First-principles data

At the G0W0 from r²SCAN, before the exciton level, BaCaGe (space group Pnma) shows a computed QP gap Eg (G₀W₀, no e–h interaction) of 0.76 eV. At the GW (G0W0 from r²SCAN) level, Cd2Sn2As3P (space group C2) (start: r²SCAN) shows a computed E_gap of 0.39 eV. According to r2SCAN, In3AlN4 (space group Cm) has a ΔHf of -0.41 eV per atom. At the r²SCAN+DMFT at 600 K with a fixed double counting, paramagnetic level, Sr4Cr3O10 (space group I4/mmm) (double counting: fixed, bands: r2scan, kelvin: 600) shows a gap in the paramagnetic DMFT spectral function of 0.0 eV, a max. long-lived local moment mz (DMFT, PM phase) of 1.85 μB and a maximum root-mean-square z component of the instantaneous local moment in DMFT of 2.374 μB. When LiCuO (I4/mmm) is measured, the volume is 11.50 Å³/atom (diffraction). According to the RPA on the volume (on r²SCAN's orbitals), LiCuO (space group I4/mmm) has a volume in the random-phase approximation of 11.47 Å3/atom. At the HSE06 level, potassium chromate(V) (space group Fmm2) shows a volume per atom of 17.8 Å3/atom. According to HSE06, strontium dihydroxide (space group Pnma) has a computed E_gap of 6.00 eV. At the r²SCAN+rVV10 level, TlTeSe₂ (space group P1̄) shows a ΔHf of -0.17 eV per atom. According to r2SCAN, Li₂Sr₃Sc₂O₅S₂ (space group I4/mmm) has a ΔHf of -2.93 eV per atom. At the r2SCAN level, Fe₂Co₃Ga (space group P3̄m1) shows a density of 8.68 g/cc, a formation energy with respect to competing phases of -5 meV/atom, a cohesion energy of 4.64 eV per atom and an electronic DOS g(EF) of 0.19 per eV per atom. At the r2SCAN level, Y₄Au₂O (space group I4/mmm) shows a density of 7.97 g/cc, a formation energy with respect to competing phases of 66 meV/atom, a cohesion energy of 5.18 eV per atom and an electronic DOS g(EF) of 0.70 per eV per atom. Experimentally, GeO2 (P3121) has a band gap of 6.6 eV (hexagonal, quartz type). According to HSE06, hexagonal germanium oxide has a computed lowest direct bandgap of 5.53 eV. At the r2SCAN level, Ta5Ga2C3 (space group R-3m) shows a net magnetization of 0.00 μ_B/atom. According to r2SCAN, Lu₂Mo₄O₁₅ (space group P2₁/c) has a volume per atom of 15.4 Å3/atom. In the lab, BaSnO3 (Pm-3m) shows a band gap of 2.99 eV (cubic perovskite, single crystal, 298 K, indirect, melt-grown, undoped, optical absorption). At the HSE06 level, perovskite barium tin oxide shows a computed E_gap of 2.49 eV. At the r²SCAN+U+rVV10 level, Fe₂₁O₂₃ (space group P1) shows a highest magnetic moment on any atom of 3.93 μB, a net magnetization of 0.00 T and an energetic preference for ferromagnetism over the lowest-lying alternative ordering of -46 meV per magnetic atom. At the r2SCAN level, LaNiN (space group P4₂/mmc) shows a computed E_gap of 0.00 eV. At the r2SCAN level, A15 V₃Ir(310) shows an E_vac − EF of 4.34 eV. According to r²SCAN+rVV10, (BrOF₂)(AsF₆) (space group Pna2₁) has a shear elastic modulus of 6 GPa and an E of 15 GPa. According to r²SCAN+DMFT at 600 K with a fixed double counting, Ni3Ga (space group Pm-3m) has a percentage of magnetic-ion-derived states at the poorer edge of the DMFT gap Eg, reported as 0 if Eg is zero or set by a wide band of 0.00 %. Experiment gives MnGa2S4 (I-4) a band gap of 3.47 eV (single crystal, in the basal plane, spectroscopic ellipsometry). At the r²SCAN+DMFT at 600 K, paramagnetic level, MnGa2S4 (space group I-4) shows a maximum root-mean-square z component of the instantaneous local moment in DMFT of 4.77 μB, a max. long-lived local moment mz (DMFT, PM phase) of 4.74 μB and a paramagnetic bandgap Eg calculated with DMFT of 2.97 eV. According to r2SCAN, Sc4GeTe2 (space group I-42d) has a ΔHf of -1.02 eV per atom. At the r2SCAN level, In₂O(PO₄) (space group P1̄) shows a ΔHf of -2.10 eV per atom. At the diffusion Monte Carlo on cohesion (with LDA's fixed nodes) level, As₁₆S₁₇ (space group P1) shows an E_coh (DMC) of 2.97 eV per atom. At the r2SCAN level, Ta₃GaN (space group Cmcm) shows a net magnetization of 0.00 μ_B/atom. At the r²SCAN+rVV10 level, Sm₄InS₂ (space group Cmcm) shows a density of 6.94 g/cc, a formation energy with respect to competing phases of 4 meV/atom and an electronic DOS g(EF) of 0.57 per eV per atom. At the Boltzmann equation in r²SCAN, with Os's mass set to 58.7 level, NiOsO₄ (space group Cmmm) (temperature: 300, mass of: Os, mass: 58.7) shows an average frequency-normalised phonon broadening at 300 K from Boltzmann transport in r2SCAN with a modified mass for one element of 1.13 %, a share of κ_lat due to interband phonon tunnelling at 300 K (r2SCAN, Boltzmann equation, mass substitution on one element) of 1.06 %, a r2SCAN BTE 4ph share of heat-carrying phonon scattering at T = 300 K with mass substitution on one element of 2.9 % and a κ-weighted median phonon MFP at 300 K with mass substitution on one element (Boltzmann transport, r2SCAN meta-GGA) of 37.7 nm. At the r²SCAN+U level, NaV2O4 (space group Pmmn) shows a ΔHf of -2.40 eV per atom. At the r2SCAN level, Sm₃Mg₂Al (space group P4/mmm) shows a bulk modulus of 47 GPa. At the HSE06 level, Ag₂MgSiS₄ (space group I4̄2m) shows a computed lowest direct bandgap of 2.76 eV and a computed Eg (with SOC) of 2.67 eV. According to r²SCAN+U+rVV10, Al2VO5 (space group C2/c) has a bulk modulus of 236 GPa. According to r2SCAN, CrTiTe₄ (space group C2/m) has a volume per atom of 27.9 Å3/atom.